Calculated properties

With DFT (PBEsol), we obtain for VO (vanadium oxide) [P63mc] a formation enthalpy of -1.78 eV atom⁻¹. In experiments on VO (face-centred cubic, Fm-3m), the formation enthalpy is -431.8 kJ/mol (298 K).
Calculations on TiHf2VO8 (titanium hafnium vanadium oxide) [C222] ((100) biaxial strain, ε = +2%) with DFT (PBEsol) yield a V/N of 12.6 Å³/atom.
With AM05, we obtain for Pb4S3Se2Sn [I4/mmm] ([110] axis strained uniaxially by -1%) a calculated electronic band gap of 0.15 eV.
With DFT (PBEsol), we obtain for 4H-SZn a V/N of 19.2 Å³/atom. Experiment gives it a volume of 19.81 Å³/atom (4-layer polytype, diffraction).
With HSE06 hybrid DFT, we obtain for AlBaFO4Sr2 [I4/mcm] (under biaxial strain of -2.4% in the (110) plane, other dimensions fixed) a calculated electronic band gap of 6.21 eV.
With PET-OMat-S (machine-learned potential), we obtain for ordered Ti2IrSi1.5Ge0.5 [Imma] a V/N of 15.0 Å³/atom.
Calculations on C14H10N4S4 [C2/m] ([001] axis strained uniaxially by -2.4%) with HISS yield a calculated electronic band gap of 0.00 eV.
Calculations on C6H2B2Cl2Se4 [P-1] (under an applied pressure of 2 GPa) with rVV10 (remark: doubtful) yield a m_h* (harmonic average over directions) of 1.738 mₑ.
With HSE06 hybrid DFT, we obtain for MnRuBr6 [C2/m] (-2.4% biaxial strain in the (010) plane, other dimensions held) a total magnetic moment per atom of 0.87 Bohr magnetons per atom.
With MACE-MPA-0 (machine-learned potential), we obtain for the Ni-Cu-Ag compound Ni8CuAg [P4/m] a wavenumber of the lowest-lying optical phonon at the Brillouin zone centre (negative if imaginary) of 120.4 cm⁻¹.
Calculations on CaNa2Se2 (calcium sodium selenide) [P-3m1] with DFT (PBEsol) yield a formation enthalpy of -1.39 eV atom⁻¹.
With r2SCAN meta-GGA, we obtain for As3In4S4SbSn4 [R3m] a V/N of 28.3 Å³/atom.